Computed values

crystal & space group & case & functional & remark & result & experimental value \\
\hline
Cu$_2$AgCo$_9$ & C2/m & Mn dopant on a Cu site, 1/8 substitution & DFT (PBEsol) & - & density of states within about 0.4 eV of the Fermi energy 1.205 states/eV per atom; spin polarization P close to the Fermi level -67.75 %; total spin moment per cell 62.7 Bohr magnetons; largest single-site spin moment (m$_{max}$) 2.435 Bohr magnetons & - \\
AlLiSi$_2$O$_6$ & C222 & S dopant on an O site (3-fold site), 1/18 substitution & r2SCAN meta-GGA & - & a 5.233 Å; b 9.239 Å; c-axis lattice parameter 5.480 Å; mean dopant-site bond length (CN = 3) 2.210 Å; relative change in mean atomic volume 1.698 % & - \\
Ga$_2$NiBa & Cmcm & (001) surface plane, 14.1 Å thick layer & r2SCAN meta-GGA & - & work function φ 3.11 eV & - \\
CrV$_4$ & R$\bar{3}$m & (10$\bar{1}$1) surface plane, 6.9 Å thick layer & SevenNet-0 (machine-learned potential) & - & γ$_{surf}$ 3.21 J m⁻² & - \\
MoPAs & C2/m & - & r2SCAN meta-GGA & - & shortest interatomic contact 2.260 Å & - \\
L21 GaNi$_2$Zr & - & - & r²SCAN+SOC & - & density of states within about 0.2 eV of the Fermi energy 0.762 states/eV per atom; Fermi velocity averaged over the Fermi surface 3.292 10⁵ m/s & - \\
MoWNbTa & Cmm2 & neutral Ta antisite on the W site, relative to the pure elements, supercell of 36 atoms & AM05 & doubtful: it includes the strain energy of another functional's geometry & formation energy E$_f$ -0.08 eV & - \\
Co$_3$FeGe & Cmcm & (110) surface plane, 7.6 Å thick layer & HSE03 & - & net magnetization 1.71 μB per atom & - \\
ZnTe & P-3m1 & - & r²SCAN+D3(BJ) & - & calculated largest E$_g$ near the Fermi energy 1.265 eV; calculated energy of the lowest unoccupied state relative to the highest occupied state 1.265 eV & ZnTe (F-43m): band gap = 2.26 eV \\
NiInGe & F$\bar{4}$3m & (110) surface plane, 10.4 Å thick layer & DFT (PBEsol) & - & work function φ 4.52 eV & - \\
Al$_{16}$Rh$_7$Ti$_6$ & Fm$\bar{3}$m & Ge dopant on an Al site (9-fold site), 1/16 substitution & DFT (PBEsol) & - & substitution energy E$_{sub}$ -0.19 eV & - \\
La2Ir3AgSb4 & P-4m2 & Pt substituting for Ir (4-fold site), 1 in 12 & r²SCAN+SOC & - & density of states within about 0.4 eV of the Fermi energy 0.416 states/eV per atom & - \\
YbCs$_2$BrCl$_3$ & Immm & - & HSE06 hybrid DFT & - & electron band mass 0.41 m_e & - \\
SrAgIn2 & R-3m & (11-20) surface, 7.0 Å film & HSE06 hybrid DFT & - & work function φ 3.56 eV & - \\
ZnMg$_{14}$Si & P$\bar{6}$m2 & neutral Mg vacancy (next to 10 Mg and 2 Zn), 32-atom simulation cell & r²SCAN+rVV10 & - & density of states within about 0.4 eV of the Fermi energy 0.369 states/eV per atom & - \\
AlIn$_2$Sb$_3$ & Pmmn & (100) surface plane, 12.5 Å thick layer & r2SCAN meta-GGA & doubtful: it includes the strain energy of another functional's geometry & γ$_{surf}$ 0.39 J m⁻² & - \\